First-principles data

Zr2Ni [C2/m] by r²SCAN (remark: metallic, and in good metals electrons carry most of the heat) -> ratio of bulk modulus to shear modulus 2.91, longitudinal elastic wave velocity (v_l) 4.87 km/s, transverse speed of sound 2.37 km/s, Debye sound velocity v_D 2.66 km/s, θ_D 298 K, lower limit of lattice thermal conductivity 0.76 W/(m·K) [observed: Zr2Ni (tetragonal CuAl2-type, I4/mcm): longitudinal speed of sound = 4.3 km/s (300 K, ultrasonic sound velocity), transverse speed of sound = 1.801 km/s (300 K, ultrasonic sound velocity); Zr2Ni (I4/mcm): mean speed of sound = 2.037 km/s (polycrystal, 295 K, Debye average of measured longitudinal and transverse speeds), Debye temperature = 198 K (single crystal, from elastic constants, pulse-echo-overlap elastic constants at 4.2 K)]
Rh6Nb5Ti [#71] by r²SCAN -> density of states at the Fermi level 0.69 per eV per atom